At the GGA-PBEsol level, tetragonal Li4NbO4 [I4/m] shows a volume of 10.5 Å³ per atom. At the r²SCAN level, RuCo3NiSi10 [Cm] (at 4 GPa) shows a volume of 12.8 Å³ per atom. At the PET-OMAD-S (machine-learned potential) level, WC-type MoN shows a volume of 9.9 Å³ per atom. Experiment gives MoN (P63mc) a volume of 10.01 Å³/atom (diffraction). According to GFN1-xTB (tight binding), GaAl5As6 [Pmm2] (-3% biaxial strain in the (001) plane) has a volume of 21.5 Å³ per atom. At the PET-OMAD-S (machine-learned potential) level, orthorhombic In2AlAs2Sb [Imm2] (+1.2% [001] uniaxial strain) shows a volume of 28.5 Å³ per atom. According to PET-OMAD-S (machine-learned potential), rhombohedral K4ZnBiAs [R3m] (-1% isotropic strain within the (10-10) plane) has a volume of 38.9 Å³ per atom. At the GGA-PBEsol level, orthorhombic CsCu2I3 [Cmcm] shows a volume of 34.7 Å³ per atom. When it is measured, the volume is 34.94 Å³/atom (diffraction). According to AM05, θ-TaN [P-6m2] has a volume of 10.6 Å³ per atom. When it is measured, the volume is 10.78 Å³/atom (diffraction). At the SevenNet-l3i5 (machine-learned potential) level, tetragonal Bi4Ti3O12 [I4/mmm] (initial structure: Fmmm) shows a volume of 12.9 Å³ per atom. Experiment gives Bi4Ti3O12 (Fmmm) a volume of 12.97 Å³/atom (diffraction). At the optB88-vdW level, tetragonal Ba2GaSbO6 [P4/mmm] shows a volume of 13.7 Å³ per atom. At the GGA-PBEsol level, hexagonal Ti6BSi2 [P-62m] shows a volume of 14.3 Å³ per atom. In experiments on it, the volume is 14.86 Å³/atom (diffraction). According to GGA-PBE, cubic PtSi [P213] has a volume of 15.2 Å³ per atom. When PtSi (Pnma) is measured, the volume is 14.95 Å³/atom (diffraction).